{"compound": "CsAlTe2", "space_group": "I4/mcm", "system": "(100) surface, 4.5 Å film", "method": "HSE06 hybrid DFT", "theoretical band gap [eV]": 3.08}
{"compound": "Ag2MnSnS4", "space_group": "I-4, no. 82", "method": "optPBE-vdW", "theoretical widest gap near the Fermi level [eV]": 0.654, "theoretical gap between filled and empty levels [eV]": 0.654, "lab value": "Ag2MnSnS4 (monoclinic): band gap = 2.0 eV"}
{"compound": "Co3Si (100)", "space_group": "Pmmn, no. 59", "system": "slab thickness = 4.0 Å", "method": "r2SCAN+rVV10", "surface energy [J/m2]": 2.14}
{"compound": "VPtB (001)", "space_group": "Cmcm, no. 63", "system": "slab thickness = 5.8 Å", "method": "r2SCAN+SOC", "density of states within about 0.2 eV of the Fermi level [states/eV per atom]": 0.716}
{"compound": "Y3Ag3Al8", "space_group": "C2/m", "method": "r2SCAN+D3(BJ)", "density of states within about 0.4 eV of the Fermi level [states/eV per atom]": 0.324}
{"compound": "La3AuS6", "space_group": "P-1", "method": "DFT (PBEsol)", "electron effective mass [m_e]": 1.45}
{"compound": "W4Mo2C3", "space_group": "Cm", "method": "DFT-LDA", "remark": "doubtful: it includes the strain energy of another functional's geometry", "formation energy [eV/atom]": -0.13}
{"compound": "CsK3Na4Se2Te2", "space_group": "I4mm, no. 107", "method": "PBEsol+D3(BJ)", "remark": "doubtful: it includes the strain energy of another functional's geometry", "energy of mixing from K2Na2SeTe and Cs2Na2SeTe in the P4mm structure [meV/atom]": 6.391}
{"compound": "Bi2Sb2Se3Te3", "system": "2D form", "method": "PBEsol+D3", "electron affinity [eV]": 5.01}
{"compound": "Mg2ZnO3", "space_group": "Cmmm, no. 65", "system": "neutral Mg vacancy defect (site 3 of 3), 48 atoms per supercell", "method": "r2SCAN+D3(BJ)", "remark": "doubtful", "theoretical widest gap near the Fermi level [eV]": 3.255}
{"compound": "edgarite (Nb3FeS6)", "system": "Cr-for-Fe substitution, substitution level 1/4", "method": "r2SCAN meta-GGA", "remark": "doubtful: the run may have ended in a false, metastable or unconverged electronic or spin state", "lattice constant a [Å]": 5.774, "lattice constant c [Å]": 11.87, "mean distance from the doped site to its 6 nearest neighbours [Å]": 2.413, "change in volume per atom [%]": 1.114}
{"compound": "In3GaAsSb3", "space_group": "R3m, no. 160", "system": "Pb-for-In substitution (next to 3 As and 1 Sb), substitution level 1/12", "method": "vdW-DF3-opt2", "substitution energy [eV]": 0.79}
{"compound": "Hf5Ti2C3N4", "space_group": "R3m, no. 160", "system": "Zr-for-Hf substitution (site 5 of 5), 20% Zr doping", "method": "v2-sregTM", "density of states within about 0.4 eV of the Fermi level [states/eV per atom]": 0.276}
{"compound": "Zr4CuGa", "space_group": "P4/mcc", "method": "optB88-vdW", "remark": "doubtful: it includes the strain energy of another functional's geometry", "formation energy [eV/atom]": -0.26}
{"compound": "Co4Pt5Ni4", "space_group": "I4/m, no. 87", "method": "EAM (force field)", "elastic constant C44 [GPa]": 83.98, "Poisson's ratio (Hill average)": 0.375, "longitudinal speed of sound in a polycrystal [km/s]": 4.279, "transverse speed of sound in a polycrystal [km/s]": 1.913, "elastic Debye temperature [K]": 278.3}
{"compound": "ScMo5", "space_group": "Cmmm, no. 65", "method": "HSE06 hybrid DFT", "density of states within about 0.2 eV of the Fermi level [states/eV per atom]": 0.429}
{"compound": "Sc3MnNi6Cu6", "space_group": "R3", "method": "DFT (PBEsol)", "formation energy [eV/atom]": -0.20}
{"compound": "ScIn2S4", "space_group": "Imma, no. 74", "system": "Al-for-In substitution (4-fold site), substitution level 1/8", "method": "BEEF-vdW", "remark": "doubtful: it includes the strain energy of another functional's geometry", "substitution energy [eV]": -1.22}
{"compound": "NaBeP (101)", "space_group": "P4/nmm, no. 129", "system": "slab thickness = 13.0 Å", "method": "HSE06 hybrid DFT", "mean distance to the nearest neighbour [Å]": 2.394, "distance between the film's outermost nuclei [Å]": 12.36, "shortest distance between two atoms [Å]": 2.109}
{"compound": "LaO2", "space_group": "C2/m", "method": "HSE06 hybrid DFT", "theoretical band gap [eV]": 5.18}
{"compound": "high-temperature barium metagermanate", "method": "WC", "theoretical band gap [eV]": 3.69}
{"compound": "AlGaTe5", "space_group": "P1, no. 1", "method": "rVV10", "remark": "doubtful: it relaxed to a cell whose proportions differ from the given one's by over 8%", "volume [Å³/atom]": 33.1}
{"compound": "wolframite indium orthoniobate", "system": "Ir-for-Nb substitution, substitution level 1/4", "method": "HSE12s", "theoretical widest gap near the Fermi level [eV]": 1.713, "theoretical gap between filled and empty levels [eV]": 1.713, "net spin moment of the cell [μB]": 2, "largest spin moment on one atom [μB]": 1.211}
{"compound": "cubic titanium trialuminide", "system": "Mo-for-Al substitution, substitution level 1/24", "method": "rMS-RPBEl", "density of states within about 0.4 eV of the Fermi level [states/eV per atom]": 0.487}
{"compound": "rutile MgF2", "space_group": "P42/mnm", "system": "Ca substituting for Mg, 1 in 8", "method": "revPBE0", "theoretical widest gap near the Fermi level [eV]": 10.14, "theoretical gap between filled and empty levels [eV]": 10.14, "lab value": "undoped MgF2 (P42/mnm): band gap = 12.4 eV (reflectance)"}
{"compound": "Nb4Mo4O19N", "space_group": "I4mm", "method": "PBEsol+DMFT", "largest lasting moment of a d shell in the paramagnet [μB]": 0.241, "largest instantaneous moment of a d shell [μB]": 1.574}
{"compound": "Zr3Ti2Ir3", "space_group": "P63/mcm, no. 193", "method": "DFT (PBEsol)", "density of states within about 0.4 eV of the Fermi level [states/eV per atom]": 0.968}
{"compound": "Y2ScAg (110)", "space_group": "P4/mmm, no. 123", "system": "slab thickness = 9.9 Å", "method": "HSE06 hybrid DFT", "work function [eV]": 2.87}
{"compound": "InGa2Sn (101)", "space_group": "P4/nmm, no. 129", "system": "slab thickness = 8.2 Å", "method": "DFT (PBEsol)", "density of states within about 0.2 eV of the Fermi level [states/eV per atom]": 0.488}
{"compound": "FeAl6", "space_group": "Cmcm, no. 63", "system": "Mn-for-Fe substitution, substitution level 1/4", "method": "r2SCAN+rVV10", "substitution energy [eV]": -0.04}
{"compound": "RhPtCu2 (11-20)", "space_group": "R3m, no. 160", "system": "slab thickness = 4.0 Å", "method": "HSE06 hybrid DFT", "work function [eV]": 4.58}
{"compound": "RuIr3O8", "space_group": "R-3, no. 148", "system": "neutral Ir vacancy defect, 24-atom host supercell, chemical potentials taken from the elemental phases", "method": "DFT (PBEsol)", "formation energy [eV]": 2.88}